Calculated properties

Within r²SCAN+rVV10, NbNiSn (F-43m) is found to have a density of states within about 0.2 eV of the Fermi level of 1.129 states/eV per atom and a mean Fermi velocity of 2.434 10⁵ m/s.
S substituting for Se (site 3 of 4) in Pb2SnSe3 (P2/m) (1 in 12) was studied in HSE06 (remark: doubtful: the cells may differ in a second way, such as a distortion that only some of them made, so their differences needn't come from the stated change), where its calculated widest gap near the Fermi level equals 0.329 eV and its calculated gap between filled and empty levels equals 0.329 eV. Experiment gives Pb2SnSe3 (alloy, Fm-3m) a band gap of 0.1 eV (film, doped, 2 K, infrared Landau-level magneto-spectroscopy).
A neutral F interstitial in Cd4SSeTe2 (Amm2) (32-atom cell) was studied in r²SCAN, where its calculated widest gap near the Fermi level equals 1.058 eV and its calculated gap between filled and empty levels equals 0.000 eV.
Within HSE06, a (11-20)-oriented surface of GaIn2P2As (P-3m1, No. 164) (9.5 Å thick) is found to have a calculated band gap of 0.00 eV.
Within PBEsol+D3(BJ), a two-dimensional structure of bismuth selenide iodide (P2_1/m, No. 11) (N = 2 layers) is found to have a calculated band gap of 1.35 eV. In experiments on bulk BiSeI (Pnma), the band gap is 1.29 eV (powder, diffuse reflectance).
A vanadium dopant on an aluminum site in tau-manganese aluminum (substitution level 1/16) was studied in PBEsol (remark: doubtful), where its substitution energy equals 0.18 eV.
Nb4GeC2Sb (P-6m2, No. 187) was studied in PBEsol, where its density of states within about 0.4 eV of the Fermi level equals 0.474 states/eV per atom.
chromous bromide (P4_2/mnm, No. 136) was studied in r²SCAN+rVV10, where its largest spin moment on one atom equals 3.721 μB.
A Ti_Hf^{0} center in RhTi3Hf2 (R-3m, No. 166) (24-atom supercell, referenced to the pure elements) was studied in PBEsol, where its formation energy equals 0.40 eV.
Within r²SCAN, a Sr_Pb^{0} center in Pb2SrTe3 (P-3m1, No. 164) (24-atom supercell, referenced to the pure elements) is found to have a formation energy of -3.06 eV.
A S_As center in arsenic(III) telluride (P-1, No. 2) (substitution level 1/18) was studied in MACE-MPA-0+D3(BJ) (machine-learned potential) (remark: doubtful), where its substitution energy equals 0.50 eV.
Within r²SCANh, a V_Br^{0} center (4-fold site) in Tl2Na3Br5 (C2/m, No. 12) (30-atom host supercell) is found to have a calculated widest gap near the Fermi level of 2.802 eV, a calculated gap between filled and empty levels of 0.976 eV, a net spin moment of the cell of 1 μB and a largest spin moment on one atom of 0.141 μB.